{"formula": "ordered In0.2Ga0.8P0.8Sb0.2", "sg": "R3m, #160", "case": "[0001] axis strained uniaxially by +1%", "xc": "LDA", "volume [Å³ per atom]": 22.6}
{"formula": "ordered AlSe0.75S0.25", "sg": "P3m1, #156", "case": "biaxially strained by -1.5% in the (0001) plane", "xc": "HSE06@PBE", "calculated smallest direct gap [eV]": 3.131}
{"formula": "Heusler TiCo2Sn", "sg": "Fm-3m", "case": "at 4.5 GPa", "xc": "PBE", "lattice constant a [Å]": 6.035, "density [g/cm³]": 8.594, "mean distance to the nearest neighbour [Å]": 2.613, "shortest distance from Ti to its first shell of neighbours [Å]": 2.613, "longest distance from Ti to its first shell of neighbours [Å]": 2.613, "change in volume [%]": -2.533, "expt.": "TiCo2Sn (AlCu2Mn type, Fm-3m) at ambient pressure: density 8.49 g/cm³ (X-ray density); TiCo2Sn (Fm-3m) at ambient pressure: a = 6.077 Å"}
{"formula": "WMo3S3Se5", "sg": "P3m1", "case": "+2.4% biaxial strain in the (0001) plane", "xc": "HSE06@PBE", "calculated band gap [eV]": 0.76}
{"formula": "Ta2Nb3CN4", "sg": "P3m1, #156", "xc": "MACE-MPA-0 (machine-learned potential)", "volume [Å³ per atom]": 11.1}
{"formula": "M'-type YTaO4", "case": "initial space group Pc", "xc": "PBEsol", "shortest distance from Ta to another atom [Å]": 1.875}
{"formula": "Ca4VMn2O10", "sg": "I4/mmm, #139", "xc": "PBE+U", "formation energy [eV per atom]": -2.73}
{"formula": "β-Si3N4", "case": "uniaxial ε_[0001] = +2.25%, ε_⊥ = 0", "xc": "PBE", "remark": "without LO-TO splitting", "highest zone-center phonon [cm⁻¹]": 999, "expt.": "unstrained Si3N4 (P63/m): highest zone-centre phonon 1047 cm⁻¹ (Raman)"}
{"formula": "rhombohedral GeTe", "xc": "HSE06@PBE", "calculated band gap [eV]": 0.65, "expt.": "optical gap 0.5 eV"}
{"formula": "ordered Cd0.5Mg0.5Ga2O4", "sg": "F-43m, #216", "case": "biaxially strained by +1% in the (001) plane", "xc": "PBE+D3", "electron effective mass [electron masses]": 0.24}
{"formula": "MoSTe", "sg": "R3m, #160", "case": "biaxially strained by -2.4% in the (0001) plane", "xc": "r²SCAN+D3(BJ)", "energy relative to the unstrained cell [meV/atom]": 17.27, "mean in-plane stress, positive in tension [GPa]": -5.490}
{"formula": "CdIn2SiO6", "sg": "P4/mmm, #123", "case": "at 8 GPa", "xc": "PBE", "density of states within about 0.2 eV of the Fermi level [states/eV per atom]": 0.203}
{"formula": "YIn2Ga9N12", "sg": "P1, #1", "case": "+3% biaxial strain parallel to (010), zero out-of-plane strain", "xc": "MACE-MPA-0 (machine-learned potential)", "energy relative to the unstrained cell [meV/atom]": 20.38, "mean in-plane stress, positive in tension [GPa]": 7.903}
{"formula": "ordered TaMoS3.5Se0.5", "sg": "P3m1, #156", "case": "biaxially strained by +1.5% in the (0001) plane", "xc": "PBE+D3(BJ)", "energy relative to the unstrained cell [meV/atom]": 6.270, "mean in-plane stress, positive in tension [GPa]": 3.756}
{"formula": "ZnSiN2", "sg": "P3m1, #156", "case": "+2.4% biaxial strain parallel to (0001), zero out-of-plane strain", "xc": "PBEsol", "calculated smallest direct gap [eV]": 0.402}
{"formula": "K3TaNb2O9", "sg": "Cmmm, #65", "case": "[010] axis strained uniaxially by +0.5%", "xc": "PBEsol", "electron effective mass [electron masses]": 0.39}